Computed values

Compound  Space group  Case  Method  Remark  Average volume per atom [Å³/atom]  experiment
Sr3ZrRhO7  I4mm  -  DFT (PBEsol)  -  14  -
CsCl-type LiAu  Pm-3m  -  RPBE  -  16  -
tetragonal GeIrLa  I4<sub>1</sub>md  -  DFT (PBEsol)  -  22  -
gamma-trisilicon tetranitride  -  -  MS2  -  8  Si3N4 (P63/m): volume 10.39 Å³/atom (150 K, diffraction)
rhombohedral silver metaniobate (AgNbO<sub>3</sub>)  R3c  -  DFT (PBE)  -  13  AgNbO3 (Pbcm): volume 12.15 Å³/atom (292 K, diffraction)
HfTiO4  P21212  -  PET-OMat-S (machine-learned potential)  -  11  -
beta-Fe<sub>2</sub>O<sub>5</sub>P  I4<sub>1</sub>/amd  +1.6% [001] uniaxial strain  MACE-MPA-0 (machine-learned potential)  -  12  unstrained Fe2O5P (I41/amd): volume 11.08 Å³/atom (293 K, diffraction)
rhombohedral Cr<sub>4</sub>S<sub>3</sub>Se<sub>3</sub>  R3  +0.8% [0001] uniaxial strain  SevenNet-l3i5 (machine-learned potential)  -  19  -
hexagonal trilithium bismuthide (Li<sub>3</sub>Bi)  P6<sub>3</sub>/mmc  -  PET-MAD-S 1.6 (machine-learned potential)  -  20  -
L12 InNi<sub>3</sub>  -  -  DFT (PBE)  -  13  -
trigonal Ag<sub>3</sub>Au<sub>3</sub>In<sub>2</sub>Sn  P3m1  -  vdW-DF-cx  -  22  -
hexagonal manganese bismuthide (MnBi)  P6<sub>3</sub>/mmc  -  DFT (PBEsol)  -  22  volume 24.50 Å³/atom (diffraction)
cubic tungsten monocarbide  -  ε<sub>biax</sub> = -1.5% in the (110) plane  r2SCAN+D3(BJ)-ATM+SOC  -  10  unstrained WC (P-6m2): volume 10.38 Å³/atom (diffraction)
Sc2HfO5  Cmc21  -1.2% uniaxial strain along [100]  MACE-MPA-0 (machine-learned potential)  -  14  -
Sb2Te3  R-3m  -1% biaxial strain in the (0001) plane  optB88-vdW  -  34  unstrained Sb2Te3 (R-3m): volume 31.24 Å³/atom (diffraction)
hexagonal Ge<sub>6</sub>MnNi<sub>6</sub>  P6/mmm  -  DFT (PBE)  -  13  -
monoclinic lanthanum orthoniobate  -  -  DFT (PBEsol)  -  14  volume 13.85 Å³/atom (diffraction)
orthorhombic O<sub>4</sub>SiSn  Cmmm  -  SCAN  -  10  -
orthorhombic Co<sub>3</sub>Fe<sub>4</sub>Ni  Cmmm  ε<sub>biax</sub> = -1.5% in the (001) plane  DFT (PBEsol)  -  11  -
orthorhombic LS2 (Li<sub>2</sub>Si<sub>2</sub>O<sub>5</sub>)  Ccc2  ε<sub>biax</sub> = +2% in the (001) plane  PET-MAD-S 1.6 (machine-learned potential)  -  12  unstrained Li2Si2O5 (Ccc2): volume 11.23 Å³/atom (293 K, diffraction)
tetragonal CdSe<sub>2</sub>Zn  P-4m2  ε<sub>biax</sub> = +3% in the (001) plane  Stillinger-Weber (force field)  -  26  -
rhombohedral MoN<sub>3</sub>TaW  R3  ε<sub>biax</sub> = +0.75% in the (0001) plane  DFT (PBE)  -  11  -
tetragonal CuF<sub>2</sub>Li  P4/mmm  -  SevenNet-0 (machine-learned potential)  doubtful: it relaxed to a cell whose proportions differ from the given one's by over 8%  10  -
trigonal magnesium silicon arsenide (MgSiAs<sub>2</sub>)  P3m1  -  SCAN  -  24  -
monoclinic MgMoO<sub>6</sub>Pb<sub>2</sub>  C2/m  -  MACE-MPA-0 (machine-learned potential)  -  13  -
B1 lead monoselenide  -  ε<sub>biax</sub> = +1% in the (001) plane  PET-MAD-S 1.6 (machine-learned potential)  -  30  unstrained PbSe (Fm-3m): volume 28.67 Å³/atom (298 K, diffraction)
tetragonal MgO<sub>3</sub>Zn<sub>2</sub>  I-4m2  ε<sub>biax</sub> = +2.4% in the (001) plane  DFT (PBEsol)  -  12  -
hexagonal Ag<sub>3</sub>LaSi<sub>2</sub>  P6/mmm  -  DFT (PBEsol)  -  19  -
ZrCd2  I4/mmm  +1.5% biaxial strain in the (001) plane  PET-OMAD-S (machine-learned potential)  -  21  -
BaSnPCl  R3m  -  PET-OMat-S (machine-learned potential)  -  34  -
SrLiSn  P63/mmc  +1% biaxial strain in the (0001) plane  MACE-MPA-0 (machine-learned potential)  -  29  -
Heusler MnCo2Si  Fm-3m  -  DFT-LDA  -  10  volume 11.09 Å³/atom (diffraction)